Calculated properties

HSE06 run on Cs₂KNaSe₂ (Ibam) finished: theoretical min. direct gap = 3.14 eV, theoretical band gap in the presence of spin-orbit coupling = 2.96 eV, theoretical minimum vertical band gap in the presence of SOC = 3.05 eV
HSE06 run on InNbF₆ (Fm-3m) finished: theoretical min. direct gap = 3.94 eV, theoretical band gap in the presence of spin-orbit coupling = 3.90 eV
HSE06 run on Ca₂Os₂O₇ (C2) finished: theoretical min. direct gap = 1.67 eV [measured: Ca2Os2O7 (weberite, orthorhombic, Imma): band gap = 0.24 eV (20 K, optical reflectance)]
HSE06 run on Li₂Ca₄Si₄O₁₃ (P-1) finished: theoretical min. direct gap = 6.30 eV, theoretical band gap in the presence of spin-orbit coupling = 6.28 eV
HSE06 run on RbK₂In₃F₁₂ (R-3m) finished: theoretical min. direct gap = 6.72 eV, theoretical band gap in the presence of spin-orbit coupling = 6.72 eV
HSE06 run on S2O6I2F2 (P212121) finished: theoretical min. direct gap = 3.19 eV, theoretical band gap in the presence of spin-orbit coupling = 2.98 eV, theoretical minimum vertical band gap in the presence of SOC = 3.02 eV
HSE06 run on K₂PrSmS₄ (P2/m) (remark: 4f levels left out) finished: theoretical min. direct gap = 3.12 eV
HSE06 run on CsRbOs₂O₈ (C2/m) finished: theoretical min. direct gap = 1.50 eV